Calculated properties

[r2SCAN+SOC] Ga3SeS (P2/m): average volume per atom = 20.2 Å^3/atom
[HSE06+D3(BJ)] As₂OSeS (P1): average volume per atom = 20.3 Å^3/atom
[DFT (r2SCAN)] Na₄SeS (P4/mmm): average volume per atom = 24.2 Å^3/atom
[DFT (LDA)] BaPtZn₃ (I4mm): average volume per atom = 19.9 Å^3/atom
[rVV10] SnZr₃STe₇ (P3m1), -2.4% equibiaxial strain in (0001): average volume per atom = 30.2 Å^3/atom
[hybrid DFT (HSE06)] SnSi3 (Pmmn), -0.75% biaxial strain in the (010) plane: average volume per atom = 23.1 Å^3/atom
[MACE-MPA-0 (machine-learned potential)] 2H-BaNiO3 (P63/mmc), -1.5% biaxial strain in the (10-10) plane: average volume per atom = 13.4 Å^3/atom [lab value: unstrained BaNiO3 (P63/mmc): volume 13.20 Å³/atom (diffraction)]
[DFT-PBEsol] CsRb₂InI₆ (R3): average volume per atom = 50.3 Å^3/atom
[DFT (LDA)] Mo₂Ru₃Ni (P3m1): average volume per atom = 13.4 Å^3/atom
[sX-LDA] Pd₃In (Pm3̄m): average volume per atom = 15.4 Å^3/atom
[rVV10] WOF₃ (Cmcm), +0.8% equibiaxial strain in (100): average volume per atom = 13.1 Å^3/atom
[PET-OMAD-S (machine-learned potential)] cuprite Cu₂O, at 2 GPa: average volume per atom = 12.4 Å^3/atom [lab value: Cu2O (Pn-3m) at ambient pressure: volume 12.96 Å³/atom (diffraction)]
[DFT (r2SCAN)] orthorhombic WO₃ (Pbcn), at 9 GPa: average volume per atom = 12.0 Å^3/atom [lab value: WO3 (P21/c) at ambient pressure: volume 13.24 Å³/atom (diffraction)]
[DFT (r2SCAN)] Sr₄GeS₅ (I4/mmm): average volume per atom = 26.3 Å^3/atom
[DFT-PBEsol] MgGa₂ (P6̄2m): average volume per atom = 18.5 Å^3/atom [lab value: MgGa2 (P63/mmc): volume 19.01 Å³/atom (diffraction)]
[optB88-vdW] PtNi2Ga (P4/mmm): average volume per atom = 13.0 Å^3/atom
[DFT-PBEsol] B2 CoSi: average volume per atom = 10.4 Å^3/atom
[OFR2] WFe3 (Pm-3m): average volume per atom = 11.5 Å^3/atom
[hybrid DFT (HSE06)] Li5NBr2 (Immm): average volume per atom = 17.1 Å^3/atom
[TM] TiZrGe (P4/nmm): average volume per atom = 18.1 Å^3/atom
[MACE-MPA-0+D3(BJ) (machine-learned potential)] LaGeNO₂ (Imma): average volume per atom = 11.8 Å^3/atom
[r2SCAN+rVV10] NiAlF₆ (C2/m): average volume per atom = 10.7 Å^3/atom
[DFT (r2SCAN)] K₃Na₃O₂S (Cm): average volume per atom = 24.2 Å^3/atom
[DFT-PBEsol] Cu₂CdSiS₂Te₂ (C2): average volume per atom = 22.6 Å^3/atom
[CHGNet 0.3.0 (machine-learned potential)] magnetite (Fe₃O₄): average volume per atom = 11.1 Å^3/atom [lab value: volume 10.49 Å³/atom (diffraction)]
[hybrid DFT (HSE06)] Sc3As2Bi (P-3m1): average volume per atom = 22.4 Å^3/atom
[PET-OMat-S (machine-learned potential)] LiF (Fm-3m), -0.8% biaxial strain in the (110) plane: average volume per atom = 8.3 Å^3/atom [lab value: unstrained LiF (Fm-3m): volume 8.17 Å³/atom (diffraction)]
[LAK] PtPdSi (F4̄3m): average volume per atom = 16.0 Å^3/atom
[DFT-PBEsol] Cu3Au-type Pt₃In, under uniaxial strain of +2.4% in the [001] direction: average volume per atom = 16.0 Å^3/atom [lab value: unstrained Pt3In (Pm-3m): volume 15.86 Å³/atom (diffraction)]
[DFT (r2SCAN)] In₄SnO₈ (C2/m): average volume per atom = 14.4 Å^3/atom
[DFT-PBEsol] AlB2-type BaGa₂: average volume per atom = 27.7 Å^3/atom
[WC] Li₃ClI₂ (Imm2): average volume per atom = 27.8 Å^3/atom